Simulation summary

With HSE, we obtain for a Zn dopant on a Ga site (site 1 of 3) in Sr-Pd-Au-Ga compound Sr2Pd3AuGa4 in P-4m2 (1 out of 16) (remark: doubtful: it includes the strain energy of another functional's geometry) a substitutional energy of 0.30 eV.
With HSE, we obtain for Ir substituting for In in delafossite CuInO2 in R-3m (1 in 7) a computed largest E_g near the Fermi energy of 1.714 eV and a computed energy gap between occupied and unoccupied states of 1.714 eV.
Experiment gives undoped SrTiO3 (I4/mcm) a band gap of 3.2 eV (single crystal, 4.2 K, spectroscopic ellipsometry). Calculations on a Mg dopant on a Sr site in antiferrodistortive SrTiO3 (1 out of 8) with HISS yield a computed largest E_g near the Fermi energy of 4.359 eV and a computed energy gap between occupied and unoccupied states of 4.359 eV.
Calculations on Ga2Te5 in I4/m with r2SCAN+D3(BJ) yield a V/N of 31.1 Å^3/atom.
Calculations on the W-Co-Al compound WCo2Al in P4/mmm with MACE-MPA-0 (machine-learned potential) yield a Voigt–Reuss–Hill shear modulus of 124.1 GPa, a Young's modulus (Voigt–Reuss–Hill average) of 321.3 GPa, an elastic stiffness c11 of 400.5 GPa, an elastic stiffness c12 of 169.2 GPa, an elastic stiffness c13 of 202.5 GPa and an elastic stiffness c33 of 396.1 GPa.
Calculations on Nb2GaC MAX phase in P63/mmc with rSCAN yield an electronic DOS in a window of about ±0.4 eV centered on the Fermi energy of 0.398 states/eV per atom.
Calculations on a Cd dopant on an Al site (site 2 of 2) in Ti-Ru-Al compound Ti5Ru8Al3 in P2/m (1 out of 6) with GGA-PBEsol yield an electronic DOS in a window of about ±0.4 eV centered on the Fermi energy of 0.497 states/eV per atom.
Calculations on the (010) face of PtGeTe in Pca21 (12.6 Å thick film) with r2SCAN+rVV10 (remark: doubtful: it includes the strain energy of another functional's geometry) yield a surface energy γ of 0.83 J m⁻².
With r²SCAN, we obtain for a (110) film of Nb4Mo (about 10 Å thick ({310} on the underlying cubic axes), with Ta for the outermost Nb) a work function of 3.83 eV.
Calculations on the (110) face of Mg-Sc-Al compound Mg3Sc4Al in P4/mmm (7.4 Å thick film) with DFT-LDA yield an electronic DOS in a window of about ±0.2 eV centered on the Fermi energy of 1.313 states/eV per atom.
Calculations on a neutral vacant Au site in Hf-Au-Cu compound HfAuCu4 in F-43m (24-site supercell, all Δμ = 0 relative to the elemental phases) with r2SCAN-L (remark: doubtful: it includes the strain energy of another functional's geometry) yield a defect formation enthalpy ΔH_f of 2.45 eV.
Calculations on the (010) face of thallium zirconium selenide (Tl2ZrSe3) in P21/m (4.0 Å thick film) with HSE03 yield an E_vac − E_VBM of 5.85 eV.